## KClF₆ in R3̄, No. 148, +0.75% [112̄0] uniaxial strain
HISS results
calculated bandgap: 4.90 eV

## AlIn₂GaO₆ in P6̄m2, No. 187, at the lattice parameters of ScIn₂GaO₆
CAM-B3LYP results
calculated bandgap: 5.96 eV

## Pt₄P₃N₅ in R3, No. 146
rSCAN results
calculated bandgap: 0.42 eV

## Ti₃CrN₄ in Pm3̄m, No. 221
DFT-HSE06 results
calculated bandgap: 0.00 eV

## SrAgZn₂Ga in Imm2, No. 44
DFT-HSE06 results
calculated bandgap: 0.00 eV

## InAlP2 in P3m1, -2.25% uniaxial strain along [0001], other dimensions held
DFT-HSE06 results
calculated bandgap: 2.28 eV
experimental value: Al0.5In0.5P (alloy, F-43m): smallest direct gap = 2.69 eV (film, 5 K)

## ScSH in P-6m2
DFT-PBEsol results
calculated bandgap: 0.76 eV

## BeHg₂MgTe₄ in I4̄, No. 82
DFT-PBEsol results
calculated bandgap: 0.84 eV

## HfNbTi₂N₂ in Pm, No. 6, at the lattice parameters of HfZrTi₂N₂
r2SCAN+SOC results
calculated bandgap: 0.00 eV

## MgAgGaTe₃ in Cm, No. 8
DFT-HSE06 results
calculated bandgap: 1.03 eV

## Ba₄AsTe₂I in I4/mmm, No. 139
PBE0+SOC results
calculated bandgap: 1.93 eV

## ZnTe in P3m1
r2SCAN+D3(BJ) results
calculated bandgap: 1.81 eV
experimental value: ZnTe (phase not stated): band gap = 2.26 eV (300 K, direct; zincblende and wurtzite not distinguished)